Simulation summary

r2SCAN predicts that Au2AgIn (I-4m2, No. 119) has a volume of 18.4 Å³/atom.
PET-OMat-S (machine-learned potential) predicts that HfAlC2 (P4/mmm, No. 123) has a volume of 11.5 Å³/atom.
r2SCAN predicts that Li6VSbO8 (P2) has a volume of 8.9 Å³/atom.
EAM (force field) gives Co2Ni7PtPd2 (I4mm) a volume of 11.9 Å³/atom.
Measurements on Ti (P63/mmc) find a volume of 17.66 Å³/atom (diffraction). PET-OMat-S (machine-learned potential) gives omega-Ti a volume of 17.1 Å³/atom.
HISS predicts that InGa3Se4 (Pm-3m, No. 221) has a volume of 21.5 Å³/atom.
r2SCAN+rVV10 gives PbGe2Br6 (C2/m) a volume of 31.4 Å³/atom.
r2SCAN+D3(BJ) predicts that CdCl2-type NiO2 has a volume of 9.8 Å³/atom.